1. Ti4W (P21/m, monoclinic), (010) face, t_film = 9.1 Å: PET-MAD-S 1.6 (machine-learned potential) surface energy σ 2.23 J/m^2
2. Sr2TiO3F2 (P4/nmm, tetragonal), (100) face, t_film = 9.4 Å: HSE12s E_vac − E_VBM 6.50 eV
3. UAsSb (P4/nmm, tetragonal): DFT-PBEsol lattice parameter a 4.083 angstrom, c lattice constant 8.201 angstrom [measured: a = 4.152, c = 8.463 Å (diffraction)]
4. LaScNiS3 (P21/m, monoclinic), (010) face, t_film = 7.5 Å: HLE16 E_vac − E_VBM 5.27 eV
5. Ga2Al3P3Sb2 (Imm2, orthorhombic): r²SCAN+SOC theoretical E_g (direct) 1.161 eV
6. HfO2 (Pmn21, orthorhombic): DFT-r2SCAN formation energy from the elements -3.89 eV atom⁻¹ [measured: HfO2 (monoclinic, P21/c): formation enthalpy -1144.7 kJ/mol, or -3.9547 eV/atom (298 K)]
7. TiAu9 (C2/m), Pd substituting for Au (site 2 of 5), 1 in 27: DFT-PBEsol electronic density of states near the Fermi level (within about 0.4 eV) 0.475 states/eV per atom
8. FeCo8Ni3 (P-31m): DFT-PBEsol (remark: without LO-TO splitting) ω_max(Γ) 287 cm⁻¹
9. MgCu2SiS2Se2 (Fmm2, orthorhombic): PBEsol+D3(BJ) orientationally averaged effective hole mass (harmonic average) 0.474 m₀
10. HfZrS2Te2 (P2/m): r²SCAN+D3(BJ) formation energy from the elements -1.43 eV atom⁻¹
11. Cd2Zn3S2Se3 (Imm2), (100) surface, 6.0 Å film: DFT-HSE06 theoretical E_g (direct) 2.525 eV
12. LaTa2N4 (Cmcm, orthorhombic): optPBE-vdW electronic density of states near the Fermi level (within about 0.4 eV) 0.177 states/eV per atom
13. NiPdPt6Ge4 (Pm, monoclinic): SOGGA (remark: doubtful: it relaxed to a cell whose proportions differ from the given one's by over 8%) electronic density of states near the Fermi level (within about 0.4 eV) 0.350 states/eV per atom, energy of mixing ΔE_mix (reference states: PdPt3Ge2 and NiPt3Ge2, both in space group Pmc21) 3.728 meV atom⁻¹
14. Ba3Ag3AuIn2 (Cm): PET-MAD-S 1.6 (machine-learned potential) bulk elastic modulus 37 GPa
15. Rb2MgCl2I2 (I4/mmm, tetragonal), Br replacing I (Br_I), 1 of 10 replaced: optB88-vdW theoretical widest gap in the density of states around E_F 3.542 eV, theoretical highest occupied to lowest unoccupied eigenvalue gap 3.542 eV
16. MgPbSn2Te4 (P2/m, monoclinic), Sb replacing Pb (Sb_Pb), 1 of 4 replaced: N12 (remark: doubtful) net spin magnetisation per cell 0.101 μB, largest atomic spin magnetic moment 0.016 μB
17. MgCd3S3Se (Cm), (010) surface, 10.3 Å film: DFT-HSE06 theoretical E_gap 2.79 eV
18. Cd2HgSe3 (R3), Au substituting for Cd (site 1 of 2), 1 in 8: DFT (LDA) (remark: doubtful) net spin magnetisation per cell 0.001 μB, largest atomic spin magnetic moment 0.000 μB
19. Ga3PSb2 (Pmm2, orthorhombic), As replacing Sb (As_Sb) (site 3 of 3), 1 of 8 replaced: DFT (LDA) (remark: doubtful: it includes the strain energy of another functional's geometry) ΔE_sub -0.26 eV
20. V2Pd3 (I4/mmm, tetragonal), (110) face, t_film = 7.6 Å: DFT-r2SCAN (remark: doubtful: the cells may be in different spin or electronic states, so their differences needn't come from the stated change) electronic density of states near the Fermi level (within about 0.2 eV) 0.823 states/eV per atom
21. TiSi2 (P3212), Ni substituting for Ti, 1 in 9: DFT (LDA) (remark: doubtful: it includes the strain energy of another functional's geometry) ΔE_sub 1.94 eV
22. LuCuSi (P63/mmc, hexagonal), (11-20) face, t_film = 8.1 Å: N12 work function 3.64 eV
23. AgInSe2 (R-3m, rhombohedral), (11-20) face, t_film = 9.9 Å: DFT (LDA) theoretical E_gap 0.00 eV [measured: bulk AgInSe2 (I-42d): band gap 1.18 eV]
24. YScSb2 (Pmmn, orthorhombic): PET-MAD-S 1.6 (machine-learned potential) formation energy from the elements -1.26 eV atom⁻¹